{"compound": "Ge3Si5", "space_group": "P-43m, no. 215", "system": "uniaxially strained by -2.25% along [110]", "method": "GW (G0W0 from PBEsol)", "theoretical band-gap energy [eV]": 0.63}
{"compound": "Al2BGaN4", "space_group": "P3m1, no. 156", "system": "pressure: 12 GPa", "method": "HSE06@PBE", "theoretical band-gap energy [eV]": 5.23}
{"compound": "Fe3Ni2", "space_group": "I4/mmm", "method": "LDA (VWN)", "theoretical band-gap energy [eV]": 0.00}
{"compound": "Ba2O8TeW", "space_group": "I-4, no. 82", "method": "LAK", "theoretical band-gap energy [eV]": 3.94}
{"compound": "As2LaRu3", "space_group": "P6/mmm, no. 191", "system": "+1.6% biaxial strain in (0001), no Poisson relaxation", "method": "PBEsol", "theoretical band-gap energy [eV]": 0.00}
{"compound": "stannite-type CuGaS4Zn2", "system": "uniaxially strained by -1.5% along [001]", "method": "SCAN", "theoretical band-gap energy [eV]": 1.75}
{"compound": "marcasite ruthenium diphosphide", "system": "under biaxial strain of -1.5% in the (100) plane", "experiment": "unstrained RuP2 (Pnnm): optical gap = 1.0 eV (298 K, approximate, sintered sample, diffuse reflectance)", "method": "HSE06@PBE", "theoretical band-gap energy [eV]": 0.81}
{"compound": "Sn3Ge3N8", "space_group": "Pm", "system": "+2.25% biaxial strain in the (001) plane, other dimensions held", "method": "BLYP", "theoretical band-gap energy [eV]": 0.56}
{"compound": "LuYIn2O6", "space_group": "P3m1", "system": "at 9 GPa", "method": "HSE06@PBE", "theoretical band-gap energy [eV]": 3.48}
{"compound": "Ge2SiSn", "space_group": "Pmm2, no. 25", "method": "HSE06", "remark": "doubtful: so small a gap may close between the k-points", "theoretical band-gap energy [eV]": 0.08}
{"compound": "MoSe2", "system": "sheet", "method": "HSE06@PBE", "theoretical band-gap energy [eV]": 1.90}
{"compound": "hexagonal-diamond germanium", "space_group": "P63/mmc, no. 194", "system": "+3.6% biaxial strain in (10-10), no Poisson relaxation", "method": "HSE06", "remark": "doubtful: the step to a band edge, which was taken from another method's bands, may not hold here", "theoretical band-gap energy [eV]": 0.00}
{"compound": "S8Sn3W", "space_group": "R-3m, no. 166", "method": "PBE", "theoretical band-gap energy [eV]": 0.00}
{"compound": "Bi2Te2Se", "system": "sheet, +0.8% biaxial strain in its plane", "method": "PBE0@PBE", "remark": "doubtful: the k-points may have missed a band edge, or a crossing of bands", "theoretical band-gap energy [eV]": 1.88}
{"compound": "dibismuth tritelluride", "system": "2D slab", "method": "PBEsol", "theoretical band-gap energy [eV]": 0.94}
{"compound": "CaCl4Zn", "system": "2D slab, biaxial strain ε∥ = +0.75%", "method": "r2SCAN", "theoretical band-gap energy [eV]": 4.65}
{"compound": "Pb2HfTiO6", "space_group": "I4/m", "method": "PBE", "theoretical band-gap energy [eV]": 2.21}
{"compound": "cubic zinc monoselenide", "system": "uniaxially strained by -2% along [111]", "experiment": "ZnSe (F-43m): band gap = 2.7 eV (p-type)", "method": "GW (G0W0 from PBE)", "theoretical band-gap energy [eV]": 2.30}
{"compound": "Pt2Ni2GeSi3", "space_group": "Pm", "system": "+1.5% uniaxial strain along [010]", "method": "AM05", "theoretical band-gap energy [eV]": 0.00}
{"compound": "AsGe2SbTe5", "space_group": "P3m1, no. 156", "system": "uniaxially strained by -2.4% along [1-100]", "method": "HSE06@PBE", "remark": "doubtful: the step to a band edge, which was taken from another method's bands, may not hold here", "theoretical band-gap energy [eV]": 0.27}
{"compound": "SnMgO2", "space_group": "P4mm", "method": "HSE06@PBE", "theoretical band-gap energy [eV]": 2.26}
{"compound": "N2NbTa", "space_group": "P-6m2, no. 187", "system": "uniaxially strained by +2.4% along [1-100]", "method": "PBE", "theoretical band-gap energy [eV]": 0.00}
{"compound": "In2NP", "space_group": "Pmc21, no. 26", "system": "uniaxially strained by -2% along [100]", "method": "LDA", "theoretical band-gap energy [eV]": 0.00}
{"compound": "TiPBr", "system": "sheet, +3% uniaxial strain in its plane, at right angles to a shortest lattice vector", "method": "optB88-vdW", "theoretical band-gap energy [eV]": 0.00}
{"compound": "Al3N2P", "space_group": "Imm2", "method": "LDA", "theoretical band-gap energy [eV]": 0.00}
{"compound": "PbSi2", "space_group": "P3m1, no. 156", "method": "PW91", "theoretical band-gap energy [eV]": 0.00}
{"compound": "Ge2NiPt5Si2", "space_group": "Cm, no. 8", "system": "under biaxial strain of -1% in the (001) plane", "method": "PBE", "theoretical band-gap energy [eV]": 0.00}
{"compound": "MgZn2O3", "space_group": "Cmc21", "experiment": "MgZn2O3 (alloy, P63mc): band gap = 3.99 eV (film, optical transmission)", "method": "HSE06@PBE", "theoretical band-gap energy [eV]": 3.59}
{"compound": "Ga4SSe3", "space_group": "P3m1, no. 156", "system": "+2% biaxial strain in (0001), no Poisson relaxation", "method": "HSEsol", "theoretical band-gap energy [eV]": 1.28}
{"compound": "Si2TiV", "space_group": "Cmmm, no. 65", "method": "LDA (VWN)", "theoretical band-gap energy [eV]": 0.00}
{"compound": "YGe2SbTe5", "space_group": "P3m1", "system": "-1.5% biaxial strain in the (0001) plane", "method": "rev-vdW-DF2", "theoretical band-gap energy [eV]": 0.52}
{"compound": "InO3Sc", "space_group": "R3c, no. 161", "system": "-4.5% biaxial strain in (0001), no Poisson relaxation", "method": "PBE0", "theoretical band-gap energy [eV]": 5.55}